{"compound": "cubic potassium hexabromoplatinate(IV)", "system": "pressurized to 2 GPa", "experiment": "K2PtBr6 (Fm-3m) at ambient pressure: volume = 30.80 Å³/atom (diffraction)", "method": "r2SCAN", "volume [Å³/atom]": 28}
{"compound": "orthorhombic niobium pentoxide (Nb2O5)", "space_group": "Pmmn, orthorhombic", "system": "uniaxial strain ε = +2% along [001]", "experiment": "unstrained Nb2O5 (C2/c): volume = 11.91 Å³/atom (diffraction)", "method": "r2SCAN+rVV10", "volume [Å³/atom]": 14}
{"compound": "trigonal AlN3ScY", "space_group": "P3m1, trigonal", "method": "PBE", "remark": "without LO-TO splitting", "highest zone-center phonon [cm-1]": 647}
{"compound": "orthorhombic ordered Zr0.5Ti0.5Ge", "space_group": "Cmmm, orthorhombic", "method": "PET-OMAD-S (machine-learned potential)", "remark": "without LO-TO splitting", "highest zone-center phonon [cm-1]": 280}